Simulation summary

evGW0@r²SCAN predicts that ferroelectric TaLiO3 (R3c) has a computed width of the largest electronic gap close to EF of 5.865 eV and a computed E_LUMO − E_HOMO of 5.865 eV. As measured, it has a band gap of 4.53 eV (powder, diffuse reflectance). BLYP gives a substitutional tantalum impurity at the hafnium site (8-fold site) in In3Hf5 (P63/mcm) (1 out of 20) (remark: doubtful: it includes the strain energy of another functional's geometry) an energy of substitution of 0.40 eV. WC gives VTi3O8 (Immm) (remark: doubtful: it includes the strain energy of another functional's geometry) an E_mix (ref. VO2 and TiO2, both P42/mnm) of 27.90 meV/atom. HSE03 predicts that a neutral platinum vacancy in Pt2MgSi2 (C2/m) (30-atom supercell) has an average DOS within approximately ±0.4 eV of the Fermi level of 0.251 states/eV per atom. PET-MAD-S 1.6 (machine-learned potential) predicts that ordered Hf3.5Ti0.5Ru (P1) has a vt (polycrystal) of 2.067 km/s and a ΘD (elastic) of 254.8 K. DFT-r2SCAN gives Co5PtAl2 (Amm2) an average DOS within approximately ±0.4 eV of the Fermi level of 0.841 states/eV per atom, a spin polarisation near the Fermi level of -64.60 % and a largest single-site spin moment (m_max) of 1.790 μB. DFT-HSE06 gives 2H-CuGaO2 (P63/mmc) a computed width of the largest electronic gap close to EF of 2.442 eV and a computed E_LUMO − E_HOMO of 2.442 eV. In experiments on CuGaO2 (phase not stated), the optical gap is 3.6 eV (direct absorption edge, at F and L points). rVV10 predicts that a neutral hafnium vacancy (site 2 of 4) in ordered HfS0.25Se0.75Te (Pm) (supercell size: 24 atoms, reference: pure elements) (remark: doubtful: the cell, or its vacuum, may be too small for this result) has a formation energy of 4.32 eV. SCAN gives TiVMo2O10 (P4) a largest single-site spin moment (m_max) of 0.948 μB. HISS predicts that the (110) face of Ni4Pt2Co3 (C2/m) (thickness t = 9.7 Å) has a computed energy gap of 0.00 eV. DFT-HSE06 gives a substitutional calcium impurity at the antimony site (6-fold site) in Sb4Te3 (R-3m) (1 out of 16) a computed E_LUMO − E_HOMO of 0.000 eV. DFT-PBEsol gives the (110) face of Al5CoIr4 (P4/mmm) (thickness t = 4.2 Å) a work function φ of 4.97 eV. DFT-HSE06 gives the (001) face of Al8Ir2V (Immm) (thickness t = 11.1 Å) a computed energy gap of 0.00 eV. DFT-PBEsol predicts that a substitutional iodine impurity at the selenium site (3-fold site) in Ga5P3Se3 (Pm) (1 out of 9) has a computed width of the largest electronic gap close to EF of 0.660 eV and a computed E_LUMO − E_HOMO of 0.000 eV. WC gives the (100) face of SnAs (I4mm) (thickness t = 4.0 Å) (remark: doubtful: it includes the strain energy of another functional's geometry) a specific surface energy of 0.59 J m⁻². WC gives LiAg3Cd2Ge2Se6Te2 (P1) (remark: doubtful: it includes the strain energy of another functional's geometry) a formation energy from the elements of -0.26 eV/atom. DFT-r2SCAN predicts that the (101) face of Rh5Hf4Sc (P4/mmm) (thickness t = 12.6 Å) has a work function φ of 3.69 eV. DFT-PBEsol gives In5ScSb2Te4 (P1) an average volume per atom of 28.5 Å³ per atom. PBE0 predicts that a neutral silicon vacancy (site 5 of 5) in SnSi11 (P31m) (36-atom supercell) has a largest single-site spin moment (m_max) of 0.178 μB. DFT-HSE06 gives Rh20Cr3V (Fmm2) a computed energy gap of 0.00 eV. DFT-HSE06 gives a neutral As vacancy in BaAs2Te2Se6 (P-1) (33-atom cell, from the pure elements) (remark: doubtful: it includes the strain energy of another functional's geometry) a formation energy of 1.22 eV. PET-OMat-S+D3(BJ) (machine-learned potential) predicts that a neutral native chlorine interstitial in ZrSHCl (R3m) (supercell size: 28 atoms, reference: pure elements) has a formation energy of 2.02 eV. DFT-r2SCAN predicts that UCsO3Br (P21/m) has a formation energy from the elements of -2.88 eV/atom. DFT-r2SCAN gives a substitutional silicon impurity at the molybdenum site in MoBaO4 (C2/c) (1 out of 4) a total spin magnetic moment of the cell of 1.999 μB and a largest single-site spin moment (m_max) of 0.460 μB. DFT-r2SCAN gives Ag2CuSbSe4 (I-42m) a lattice parameter a of 5.750 Å, a c lattice constant of 12.47 Å, a ρ of 5.774 g/cm^3, a nearest-neighbor distance averaged over all atoms of 2.492 Å and a separation of the closest pair of atoms of 2.420 Å. rVV10 gives ordered InSe0.75S0.25 (Pm) an average volume per atom of 29.8 Å³ per atom. r²SCAN+D3(BJ)-ATM predicts that the (100) surface of Ga2AlSb3 (Cmc21) (13.0 Å film) has an EA of 3.78 eV. DFT-HSE06 predicts that the (100) face of WZn2MgN4 (I-42m) (thickness t = 11.7 Å) has a computed minimum direct band gap of 1.252 eV. DFT-HSE06 gives Al2GaIn3AsP5 (Cm) a ρ of 4.146 g/cm^3, a nearest-neighbor distance averaged over all atoms of 2.418 Å, a lattice parameter a of 13.40 Å, a unit-cell parameter b of 4.036 Å, a c lattice constant of 11.44 Å and a lattice angle β of the conventional cell of 115.4 deg. HSE12s predicts that ordered Sn0.5Ge0.25Si0.25 (P-3m1) has a computed energy gap of 0.00 eV. DFT-r2SCAN gives a substitutional iodine impurity at the tellurium site (site 2 of 2) in SnZnAg2STe3 (Cm) (1 out of 12) a lattice parameter a of 8.486 Å, a unit-cell parameter b of 8.797 Å, a c lattice constant of 7.695 Å, an average distance from the dopant site to its 4 nearest neighbors of 2.989 Å and a change in average atomic volume of 1.255 %. MN15-L gives Na substituting for Si in Nb3Si2 (P4/mbm) (1 in 12) an average DOS within approximately ±0.4 eV of the Fermi level of 0.524 states/eV per atom.